- Re3Ru2OsB9 [#160]: r²SCAN magnetic moment 0.0 μB per atom
- ordered Hg0.25Cd0.5Zn0.25Sb [#4]: r²SCAN ΔE_f -0.1 eV per atom
- rocksalt YBi [#225]: r2SCAN+rVV10 theoretical density 7.94 g/cc, cohesion energy 4.59 eV per atom, N(E_F) 0.115 per eV per atom
- Ga2TiO5 [#62]: r2SCAN, of the electrons alone, at long wavelengths birefringence 0.290, index of refraction (n) 2.079
- LaBi2O3Cl3 [P4/nmm]: HSE06 calculated smallest direct band-gap energy E_g,dir 3.40 eV, theoretical density 6.70 g/cc, ΔE vs. competing phases 30 meV per atom
- α-Co [#194]: r²SCAN cell volume per atom 11 Å³/atom; vs measured: volume 11.07 Å³/atom (diffraction)
- Y3CS [#5], spin-orbit: if heavy: linear response in r2SCAN r2SCAN electron-phonon coupling constant λ including any spin-orbit correction 0.27
- MgCdZnAs2 [#11]: r2SCAN+rVV10 shear elastic modulus 28 GPa, elastic modulus 73 GPa
- Ta16B15 [C2]: r²SCAN magnetic moment 0.0 μB per atom
- Pb2TeSe [I41/amd]: r2SCAN+rVV10 cell volume per atom 32 Å³/atom
- Al2Si13P2S2 [#115]: HSE06+D3 magnetic moment 0.0 μB per atom
- In2Ga2SiTe4 [C2], temperature: 600, bands: hse06, carriers: electrons, doping: 19: strained cells' levels (r2SCAN, without spin-orbit coupling) electron deformation potential 3.5 eV